Computed values

SevenNet-0 (machine-learned potential) gives ZrNb3O8 (space group P2/m) (remark: without LO-TO splitting) a highest zone-center phonon of 573 cm⁻¹.

DFT-r2SCAN gives MgTiAgTl (space group F-43m) (on the lattice of MgHfAgTl) (remark: doubtful; without LO-TO splitting) a highest zone-center phonon of 195 cm⁻¹.

DFT-r2SCAN predicts that a free-standing 2D crystal of InSe (biaxial strain ε_∥ = +3%) (remark: without LO-TO splitting) has a highest zone-center phonon of 217 cm⁻¹.

SevenNet-0 (machine-learned potential) gives RuCo2Ni2Si10 (space group R-3m) (remark: without LO-TO splitting) a highest zone-center phonon of 376 cm⁻¹.

PW91 predicts that CaF2-type CoSi2 ((001) in-plane biaxial strain of -2%) (remark: without LO-TO splitting) has a highest zone-center phonon of 359 cm⁻¹.

DFT (LDA) gives NaCl-type BaO (pressure: 2 GPa) (remark: without LO-TO splitting) a highest zone-center phonon of 137 cm⁻¹. As measured, BaO (Fm-3m) at ambient pressure has a highest zone-centre phonon of 146 cm⁻¹ (infrared TO mode).

DFT-PBEsol gives antiperovskite Ca3SbN (-2% uniaxial deformation along [110]) (remark: without LO-TO splitting) a highest zone-center phonon of 336 cm⁻¹.

SevenNet-0 (machine-learned potential) predicts that TiHfCN (space group I-4m2) (remark: without LO-TO splitting) has a highest zone-center phonon of 651 cm⁻¹.

DFT (LDA) predicts that chalcopyrite AgGaS2 (remark: without LO-TO splitting) has a highest zone-center phonon of 364 cm⁻¹. Experimentally, it has a highest zone-centre phonon of 368.3 cm⁻¹ (E(TO) mode).

GFN1-xTB (tight binding) predicts that Ti2VC3 (space group Immm) (remark: without LO-TO splitting) has a highest zone-center phonon of 591 cm⁻¹.

r2SCAN+D3(BJ) predicts that a sheet of GaHO2 (remark: without LO-TO splitting) has a highest zone-center phonon of 2211 cm⁻¹.

DFT-PBEsol predicts that K2Sb2Al2O7 (space group P-3m1) (shear strain of +3.6% between the [1-100] and [0001] directions) (remark: without LO-TO splitting) has a highest zone-center phonon of 987 cm⁻¹.

PET-MAD-S 1.6 (machine-learned potential) predicts that SiGe (space group Pmma) (+2.4% uniaxial strain along [001]) (remark: without LO-TO splitting) has a highest zone-center phonon of 474 cm⁻¹. In the lab, Si0.5Ge0.5 (diamond-type random alloy, Fd-3m) shows a highest zone-centre phonon of 490 cm⁻¹ (film, 300 K, Raman scattering).

DFT-PBEsol gives PbMgSeTe (space group R3m) (remark: without LO-TO splitting) a highest zone-center phonon of 201 cm⁻¹.

PET-OMAD-S (machine-learned potential) predicts that CdTe (+1% uniaxial deformation along [001], cell otherwise fixed) (remark: without LO-TO splitting) has a highest zone-center phonon of 142 cm⁻¹. Experimentally, unstrained CdTe (F-43m) has a highest zone-centre phonon of 141 cm⁻¹ (Raman scattering).

PET-OMat-S (machine-learned potential) gives Ta2NbMoP4 (space group Pm) (remark: without LO-TO splitting) a highest zone-center phonon of 394 cm⁻¹.